First-principles data

PBEsol run on zincblende magnesium selenide(1 1 0) surface, film thickness 4.2 Å finished: calculated smallest direct gap = 3.115 eV; vs experiment: bulk MgSe (zinc blende, F-43m): band gap = 4.05 eV (300 K)
PBE run on orthorhombic CoCuSi2 (Pmn2_1, No. 31) finished: formation energy = -0.2 eV/atom
r2SCAN+rVV10 run on orthorhombic GeSi3C3Sn (Pmm2, No. 25) finished: density of states within about 0.4 eV of the Fermi level = 0.083 states/eV per atom
HSEsol run on orthorhombic ordered Sc0.8Al0.2N(0 1 0) surface (Immm, No. 71), film thickness 6.6 Å finished: calculated band gap = 1.5 eV
PBEsol run on rhombohedral NiAlO3 (R-3, No. 148) finished: density of states within about 0.4 eV of the Fermi level = 0.429 states/eV per atom, spin polarisation near the Fermi level = 94.43 %, largest spin moment on one atom = 0.767 μB
PBEsol run on triclinic ordered Ta0.5Nb1.5O5 (P1, No. 1) finished: formation energy = -2.8 eV/atom
MACE-MPA-0 (machine-learned potential) run on monoclinic Ga5N2As3 (C2, No. 5) finished: formation energy = -0.2 eV/atom
PBEsol run on monoclinic Cs2SnSe3 (C2/m, No. 12), strontium dopant on a cesium site (Sr(Cs)) (7-fold site), 25% Sr doping (remark: doubtful) finished: net spin moment of the cell = 0.229 μB, largest spin moment on one atom = 0.045 μB
EAM (force field) run on TaNi3 (Pmmn), (001) surface, 4.5 Å film finished: surface energy = 2.7 J/m2
PBEsol run on orthorhombic ordered Ge0.5Si0.5O2(1 0 0) surface (Cmmm, No. 65), film thickness 12.1 Å finished: electron affinity = 5.2 eV
PBEsol run on monoclinic ordered Rb0.5Li0.5F(0 0 1) surface (C2/c, No. 15), film thickness 7.7 Å finished: ionization energy = 6.1 eV
TPSS run on wurtzite indium(III) nitride, germanium dopant on a nitrogen site (Ge(N)), 1 of 18 replaced (remark: doubtful) finished: net spin moment of the cell = 0.208 μB, largest spin moment on one atom = 0.045 μB
PBE run on triclinic ordered Ge0.1875Si0.8125 (P1, No. 1), phosphorus dopant on a silicon site (P(Si)) (site 4 of 13), 1 of 26 replaced (remark: doubtful: it includes the strain energy of another functional's geometry) finished: substitution energy = 0.2 eV
BLYP run on orthorhombic AgCu2Sn (Cmcm, No. 63) (remark: doubtful: it includes the strain energy of another functional's geometry) finished: formation energy = 0.3 eV/atom
vdW-DF2 run on trigonal TiS2 (titanium(IV) sulfide) (P-3m1, No. 164) (remark: doubtful: it includes the strain energy of another functional's geometry) finished: formation energy = -1.4 eV/atom; vs experiment: formation enthalpy = -407 kJ/mol (powder, thermochemical tables of Kubaschewski et al.)
PBEsol run on orthorhombic ordered Hf0.5Ti1.5N(0 1 0) surface (Amm2, No. 38), film thickness 10.4 Å finished: work function = 3.6 eV
PBE run on tetragonal ZrCuSiAs (P4/nmm, No. 129), neutral silicon on the copper site (Si(Cu)), supercell size: 32 atoms finished: density of states within about 0.4 eV of the Fermi level = 0.316 states/eV per atom
r2SCAN run on SnSi3 (P2/m), (100) surface, 11.4 Å film, hydrogen-capped finished: electron affinity = 3.9 eV
r2SCAN run on Nb2CP MAX phase finished: lattice constant a = 3.305 Å, lattice constant c = 11.54 Å; vs experiment: a = 3.28, c = 11.5 Å
PBE+D3(BJ) run on CdCl2-type cadmium(II) bromide, atomically thin sheet, 1L finished: mean distance to the nearest neighbour = 2.797 Å, height between the outermost atoms = 3.175 Å, lattice constant a = 3.989 Å
LDA run on TiCoSi4 (Amm2), (010) surface, 6.9 Å film finished: work function = 4.8 eV
PBEsol run on orthorhombic Sc3RuC4 (Immm, No. 71) finished: calculated band gap = 0.0 eV
r2SCAN run on ordered In0.5Ga0.5Se, neutral missing selenium atom (V(Se)) (next to 1 Ga and 2 In) in a sheet, supercell size: 48 atoms (remark: doubtful) finished: electron affinity = 3.8 eV
r2SCAN run on BiInO3 (R32), neutral In vacancy, 30-atom cell, from the pure elements (remark: doubtful: it includes the strain energy of another functional's geometry) finished: formation energy = 5.2 eV